Pr2Mn3Cu9As7 (P-6): calculated and measured properties

Volume: calculated: r2SCAN 16.13 Å³/atom | expt.: 16.13 Å³/atom (173 K, diffraction)